Simulation summary

Experimentally, Cd2SrP2 (P-3m1) has a band gap of 1.29 eV (a direct gap, at 298 K, by photoluminescence, on a powder). At the HSE06 with spin-orbit coupling level, Cd$_2$SrP$_2$ (P$\bar{3}$m1) shows a theoretical band-gap energy of 1.47 eV.
According to r2SCAN+U, FeKO$_2$ (Pna2$_1$) has a theoretical band-gap energy of 3.63 eV.
At the HSE06 level, NaKRbAs (F$\bar{4}$3m) shows a theoretical band-gap energy of 1.21 eV.
According to HSE06, CdRbICl$_2$ (P4/mbm) has a theoretical band-gap energy of 2.45 eV.
Experimentally, CaSiN2 (orthorhombic, Pbca) has an optical gap of 4.16 eV (approximate value, diffuse reflection spectrum). At the HSE06 level, CaSiN$_2$ (I$\bar{4}$2d) shows a theoretical band-gap energy of 5.40 eV.
At the r2SCAN+U level, K6Mn2Mo5O20 (P1) shows a theoretical band-gap energy of 2.77 eV.
At the HSE06 level, GaLa$_2$CsO$_5$ (I4/mcm) shows a theoretical band-gap energy of 4.60 eV.
At the GW (G0W0 from r2SCAN) level, Ag$_3$NaS$_2$ (Fd$\bar{3}$m) (start: r²SCAN) shows a theoretical band-gap energy of 2.11 eV.
At the r2SCAN+U level, MnNi$_3$K$_3$O$_8$ (C2/m) shows a theoretical band-gap energy of 0.47 eV.
According to DD-r2SCANH with spin-orbit coupling, LaTl$_2$CsF$_6$ (P$\bar{3}$m1) has a theoretical band-gap energy of 6.80 eV.
At the an optimally tuned hybrid level, Mg2H(BH4)3 (C2) shows a theoretical band-gap energy of 9.92 eV.
In the lab, ZnIn2Te4 (I-4) shows a band gap of 1.4 eV (roughly, a direct gap, at an unstated temperature, by optical absorption). At the HSE06 level, ZnIn2Te4 (I-4) shows a theoretical band-gap energy of 1.69 eV.
According to HSEsol, Pd$_2$Cs$_2$Se$_5$ (Fmmm) has a theoretical band-gap energy of 1.00 eV.
According to DD-RSH-CAM with spin-orbit coupling, Ag2TeCl6 (P-31m) has a theoretical band-gap energy of 2.70 eV.
At the HSE06 level, Bi3O3(OH)S (C2/m) shows a theoretical band-gap energy of 1.80 eV.
According to r²SCAN, BiCd$_2$O$_6$As (Cmc2$_1$) has a theoretical band-gap energy of 2.83 eV.
At the HSE06 level, Cu$_2$Y$_2$SeS$_3$ (P$\bar{1}$) shows a theoretical band-gap energy of 1.95 eV.
In experiments on Sr2CrNbO6 (Fm-3m), the band gap is 2.36 eV (diffuse reflectance). According to HSE06, Sr2CrNbO6 (I4/m) has a theoretical band-gap energy of 3.31 eV.
In experiments on VH0.5 (alloy), the band gap is 0 eV (a metal, no gap). According to r²SCAN, V$_2$H (P4$_2$/mmc) has a theoretical band-gap energy of 0.00 eV.
At the HSE06 level, Rb2NaRhF6 (Fm-3m) shows a theoretical band-gap energy of 4.49 eV.
At the HSE06 level, TaTlCs$_2$S$_4$ (Cmc2$_1$) shows a theoretical band-gap energy of 3.47 eV.
At the HSE06 level, NbLu$_2$LiO$_6$ (Pmn2$_1$) shows a theoretical band-gap energy of 5.21 eV.
At the HSEsol level, Rb$_2$CsI$_3$ (Immm) shows a theoretical band-gap energy of 4.79 eV.
According to HSE06, BaAgCuTe2 (Pnma) has a theoretical band-gap energy of 1.46 eV.